Computed values

Crystal	Symmetry	System	Theory	Remark	Result	expt.
Nb4WC2N3	P-6m2	-	HSE06	-	DOS within ~0.4 eV of EF 0.256 states/eV per atom	-
Rb₂LiCdF₆	Fm-3m	-	PBEsol	doubtful	DOS within ~0.4 eV of EF 0.574 states/eV per atom	-
HfMoSi₄	P4/mmm	-	PBEsol	-	DOS within ~0.2 eV of EF 0.274 states/eV per atom	-
ScCu₂InO₄	C2/m	Cd_Sc defect, on 1 of 4 sublattice sites	r2SCAN	-	cell spin magnetic moment 1 μB; maximum atom-resolved spin moment 0.163 μB	-
trigonal Li₂ZrF₆	-	-	r2SCAN+rVV10	-	volume 11 Å³/atom	volume 11.09 Å³/atom (diffraction)
Ba2SrAg	R3m	neutral Ba vacancy (3-fold site), 28-atom cell, from the pure elements	PBEsol	-	formation energy E_f 0.7 eV	-
YNiP₂	I-4m2	-	PBEsol	without LO-TO splitting	highest optical phonon frequency at Γ 391 cm-1	-
Au₃SnSb₂	I4/mmm	-	PBEsol	-	formation energy per atom -0.1 eV/atom	-
Nd₂Cu₂Cd	Cmmm	-	WC	-	computed bandgap 0.0 eV	-
Hf₃CuZn₈	Cm	Nᵢ⁰ defect, 36-atom simulation cell	HSE06	-	DOS within ~0.4 eV of EF 0.403 states/eV per atom	-
Ba2Sr3Ca	Amm2	-	HSE06	-	S-wave velocity of the polycrystalline material 1.385 km/s; elastic Debye temperature θD 118.3 K	-
MgCu₃Zn₂	P6₃/mmc	(10-10) surface plane, d_slab = 7.2 Å	WC	doubtful: it includes the strain energy of another functional's geometry	surface energy 2.0 J/m²	-
Ga₂B₂As₃Sb	P1	-	r2SCAN	-	volume 19 Å³/atom	-
YCu₂As₂	P-3m1	(11-20) surface plane, d_slab = 6.0 Å	HSE06	doubtful: it includes the strain energy of another functional's geometry	surface energy 1.0 J/m²	-
Pd8Bi3P	Cm	-	HSE06	-	volume 18 Å³/atom	-
AuAlS₂	P4₂/m	(101) surface plane, d_slab = 12.5 Å	r2SCAN	-	electron affinity 3.6 eV	-